BaLaAlTiO6 (space group P42/mmc) by HSE06 => computed minimum direct band gap 4.40 eV, computed electronic band gap Eg with SOC included 4.39 eV
triclinic CaSn3O7 (space group P-1) by HSEsol => computed minimum direct band gap 3.07 eV, computed electronic band gap Eg with SOC included 2.98 eV, D_calc 6.55 g/cc, E_hull (compound itself excluded from the hull) 101 meV/atom
monoclinic InGaAl4Te6 (space group Cm) by HSE06+D3 => computed minimum direct band gap 1.67 eV, computed electronic band gap Eg with SOC included 0.97 eV, D_calc 4.87 g/cc, E_hull (compound itself excluded from the hull) 36 meV/atom
columbite-type nickel metavanadate by r2SCAN+U => computed minimum direct band gap 2.31 eV
RaAgAuGeS4 (space group P21) by HSE06 => computed minimum direct band gap 2.31 eV
trigonal Mg3Si2O5(OH)4 (space group P31m) by HSE06 => computed minimum direct band gap 6.28 eV
Al2SbAsO8 (space group P2) by HSE06 => computed minimum direct band gap 4.35 eV
monoclinic CaMg5O6 (space group C2/m) by HSE06 => computed minimum direct band gap 6.17 eV, D_calc 3.54 g/cc, E_hull (compound itself excluded from the hull) 66 meV/atom
elpasolite cesium silver bismuth bromide by HSE06 => computed minimum direct band gap 3.20 eV, computed electronic band gap Eg with SOC included 1.75 eV; vs expt.: band gap = 2.02 eV; Cs2AgBiBr6 (Fm-3m): smallest direct gap = 2.5 eV (film, optical absorption)
cubic In3GaO6 (space group Ia-3) by HSE06 => computed minimum direct band gap 2.88 eV
orthorhombic BaCuInS3 (space group Cmcm) by HSE06 => computed minimum direct band gap 1.45 eV, computed electronic band gap Eg with SOC included 1.45 eV
orthorhombic CaSnN2 (space group Pna21) by HSE06 => computed minimum direct band gap 2.53 eV, computed electronic band gap Eg with SOC included 2.53 eV, D_calc 4.72 g/cc, E_hull (compound itself excluded from the hull) -24 meV/atom; vs expt.: CaSnN2 (R-3m): band gap = 2.3 eV (UV-vis diffuse reflectance)
K3Cu3W2S7 (space group P21) by HSE06 => computed minimum direct band gap 0.65 eV
tetragonal ThRu4Si6 (space group I-42m) by HSE06 => computed minimum direct band gap 0.59 eV, computed electronic band gap Eg with SOC included 0.31 eV
tetragonal PbTiO3 (space group P4mm) by r2SCAN => computed minimum direct band gap 3.15 eV
cubic SrFeO3 (strontium ferrate(IV)) (space group Pm-3m) by HSE06 => computed minimum direct band gap 1.37 eV, D_calc 5.65 g/cc, E_hull (compound itself excluded from the hull) 43 meV/atom; vs expt.: SrFeO3 (perovskite, Pm-3m): density = 5.488 g/cm³ (from unit-cell volume)
HgI2 (space group Ibam) by HSE06+D3 => computed minimum direct band gap 2.61 eV, D_calc 6.62 g/cc, E_hull (compound itself excluded from the hull) 39 meV/atom; vs expt.: HgI2 (P42/nmc): band gap = 2.13 eV; HgI2 (α (red, tetragonal), P42/nmc): density = 6.3 g/cm³
triclinic Ca4TiSn3O12 (space group P-1) by HSE06 => computed minimum direct band gap 4.98 eV
Ca5V3O13 (space group P-6) by HSE06 => computed minimum direct band gap 4.04 eV
orthorhombic CdAlSbTe (space group Pmn21) by r2SCAN+rVV10 => computed minimum direct band gap 1.47 eV
triclinic PbCe2ThGe4O16 (space group P1) by HSE06 => computed minimum direct band gap 2.73 eV
NaAgAuTaO4 (space group P2/c) by HSE06 => computed minimum direct band gap 2.94 eV, computed electronic band gap Eg with SOC included 2.67 eV, D_calc 8.14 g/cc, E_hull (compound itself excluded from the hull) 32 meV/atom
triclinic In5Ga2Al5TeS17 (space group P1) by HSE06 => computed minimum direct band gap 2.98 eV, computed electronic band gap Eg with SOC included 2.89 eV, D_calc 3.48 g/cc, E_hull (compound itself excluded from the hull) 19 meV/atom
rhombohedral Mg3Si6As8 (space group R-3m) by LAK => computed minimum direct band gap 0.65 eV
monoclinic V2O5 (vanadium pentoxide) (space group C2/m) by r2SCAN+U+rVV10 => computed minimum direct band gap 2.83 eV; vs expt.: V2O5 (Pmmn): smallest direct gap = 2.3 eV (powder, diffuse reflectance)
orthorhombic ZnBe2SeS2 (space group Cmc21) by HSE06 => computed minimum direct band gap 4.46 eV, D_calc 3.71 g/cc, E_hull (compound itself excluded from the hull) 56 meV/atom
orthorhombic PbS (lead sulfide) (space group Cmcm) by HSE06 => computed minimum direct band gap 1.68 eV; vs expt.: PbS (rocksalt, Fm-3m): smallest direct gap = 0.41 eV (300 K)
monoclinic RbBiO3 (space group C2/m) by HSE06 => computed minimum direct band gap 2.63 eV
orthorhombic Mg5Cr7O16 (space group C2221) by HSE06 => computed minimum direct band gap 0.77 eV
orthorhombic Sr2Mn2O4Se (space group Pnma) by HSE06 => computed minimum direct band gap 3.16 eV
tetragonal Ag2BeSiTe4 (space group I-4) by HSE06 => computed minimum direct band gap 1.82 eV
hexagonal CsYO2 (space group P63/mmc) by HSE06 => computed minimum direct band gap 4.52 eV